At the PET-OMat-S (machine-learned potential) level, beta1-NiZn shows a volume of 12.0 Å³ per atom. In the lab, NiZn (P4/mmm) shows a volume of 12.19 Å³/atom (diffraction). At the DFT-PBEsol level, GaAlB2N4 [Amm2] shows a volume of 8.2 Å³ per atom. According to DFT-r2SCAN, WMoN2 [No. 44] (uniaxially strained by -1% along [100]) has a volume of 10.0 Å³ per atom. According to PET-OMAD-S (machine-learned potential), CuPt-ordered InGaSb2 (uniaxially strained by -1% along [0001]) has a volume of 31.4 Å³ per atom. At the DFT-PBE level, AlB3P4 [No. 215] (uniaxially strained by +1.5% along [111]) shows a volume of 14.1 Å³ per atom. At the TPSS level, T-La2CuO4 [I4/mmm] shows a volume of 13.5 Å³ per atom. Experimentally, La2CuO4 (Cmce) has a volume of 13.63 Å³/atom (diffraction). According to PBE+D3(BJ), Pt4SSe4Te3 [No. 156] (-1.5% (0001) biaxial strain) has a volume of 20.7 Å³ per atom. According to r2SCAN+D3(BJ), SbGaSe2Te [No. 12] (+1% (100) biaxial strain) has a volume of 26.4 Å³ per atom.